MACE-MPA-0+D3(BJ) (machine-learned potential) gives orthorhombic Mg₃Hf₂TiIr₃Ga₃ (space group No. 44) an E_form of -0.6 eV atom⁻¹.
DFT (PBEsol) gives MgV2O6 (space group C2/m) (-1.2% uniaxial strain along [100]) (remark: doubtful: a label or description may not fit the structure that was computed) a unit-cell parameter a of 9.774 Å, a lattice parameter b of 3.476 Å, a lattice parameter c of 6.989 Å, a theoretical density of 3.147 g/cm^3, a nearest-neighbor distance averaged over all atoms of 1.734 Å and a minimum first-shell distance around Mg of 2.023 Å. Measurements on MgV2O6 (C2/m) find a = 9.28, b = 3.501, c = 6.731 Å (powder, X-ray diffraction, on the paper's own axes).
SevenNet-l3i5 (machine-learned potential) gives cubic MgHfPtZn (space group No. 216) (under an applied pressure of 10 GPa) an average volume per atom of 16 A^3/atom.
mBEEF gives PtAl4Si (space group P4/mmm) a density of states N(E) averaged over approximately EF ± 0.2 eV of 0.258 states/eV per atom.
rVV10 gives rhombohedral LiRuSb₂O₆ (space group No. 146) a density of states N(E) averaged over approximately EF ± 0.2 eV of 0.512 states/eV per atom.
hybrid DFT (HSE06) gives hexagonal InSeF (space group No. 186) a calculated minimum direct energy gap of 0.970 eV.
MACE-MPA-0 (machine-learned potential) gives LiTaIrAl (space group F-43m) an average volume per atom of 14 A^3/atom.
rVV10 predicts that tetragonal ZrTe (space group No. 129) (biaxial ε∥ = +1.2%, (001) plane) has a calculated energy gap of 0.0 eV.
r2SCAN+rVV10+SOC gives HgCd4SeTe4 (space group R3m) (+1.5% biaxial strain in the (0001) plane) (remark: doubtful: the gap is so narrow that the bands may be crossed or inverted) a calculated energy gap of 0.1 eV.
DFT (r2SCAN) predicts that orthorhombic ordered YSc₀.₅In₀.₅N₂ (space group No. 65) (under uniaxial strain of -3% in the [010] direction, other dimensions fixed) has a nearest-neighbor distance averaged over all atoms of 2.296 Å, a minimum first-shell distance around In of 2.374 Å and a maximum first-shell bond length around indium of 2.429 Å.
PET-OMat-S (machine-learned potential) predicts that rhombohedral ordered In₀.₇₅Ga₀.₂₅P₀.₂₅Sb₀.₇₅ (space group No. 160) has a lowest ω_opt(Γ) (< 0 if imaginary) of 25.86 cm-1.
DFT-LDA gives GeSn3O4 (space group Amm2) a calculated energy gap of 0.2 eV.
DFT (r2SCAN) predicts that BaLaPd2P2 (space group P-3m1) has a ρλ along the c-axis of 907.0 10⁻¹⁶ Ω m².
DFT (PBEsol) predicts that rock-salt InAs (space group Fm-3m) (-2% biaxial strain in the (001) plane) has a density of states N(E) averaged over approximately EF ± 0.2 eV of 0.540 states/eV per atom, an average vF of 8.551 10⁵ m/s, a total energy per atom referenced to zero strain of 11.31 meV/atom and an average in-plane stress (σxx + σyy)/2 (tensile > 0) of -4.124 GPa.
optB88-vdW gives trigonal CaCoPtO₆ (space group No. 149) (in the unit cell of CaIrPtO₆) a magnetization M of 0.3 μ_B/atom.
rev-vdW-DF2 gives orthorhombic YGe₃ (space group No. 63) (biaxial ε∥ = +2.4%, (010) plane) a density of states N(E) averaged over approximately EF ± 0.2 eV of 0.374 states/eV per atom, a total energy per atom referenced to zero strain of 10.61 meV/atom and an average in-plane stress (σxx + σyy)/2 (tensile > 0) of 3.127 GPa.
DFT (PBEsol) predicts that orthorhombic CuPS (space group No. 62) has an E_form of -0.3 eV atom⁻¹.
vdW-DF3-opt2 predicts that orthorhombic TlPS₃ (space group No. 71) has an E_form of -0.4 eV atom⁻¹.
hybrid DFT (HSE06) gives CoNiGe2 (space group Pmc21) a density of states N(E) averaged over approximately EF ± 0.2 eV of 0.134 states/eV per atom.
r2SCAN+rVV10 gives tetragonal Fe₂Mn₅CoAl₄ (space group No. 107) a density of states N(E) averaged over approximately EF ± 0.4 eV of 0.535 states/eV per atom, a spin polarization near the Fermi level of -29.03 %, a maximum spin magnetic moment on a single atom of 3.459 Bohr magnetons and a ΔE_mix vs. P4/mmm FeCo₃Al₂ and P4/mmm FeMn₃Al₂ of 25.26 meV/atom.
AM05 gives Pb6CdSe7 (space group I4/mmm) (+1% biaxial strain in the (110) plane) a calculated energy gap of 0.7 eV.
HSE06+BSE gives monoclinic YScO₄ (space group No. 8) (under an applied pressure of 3 GPa) an Eb^exc of the direct-exciton ground state of 1.051 eV, an energy of the lowest optically active exciton of 4.492 eV and a BSE refractive index at 589 nm of 2.120.
revPBE0 gives Ba2SSe (space group R-3m) (on the lattice of Pb2SSe) a calculated energy gap of 3.2 eV.
MACE-MPA-0 (machine-learned potential) gives hexagonal Ba₂AgCuBi₂ (space group No. 187) a polycrystalline shear modulus in the Voigt-Reuss-Hill approximation of 19.99 GPa, an E_Hill of 49.77 GPa, a c11 of 69.34 GPa, a c12 of 26.58 GPa, a c13 of 18.41 GPa and a c33 of 40.40 GPa.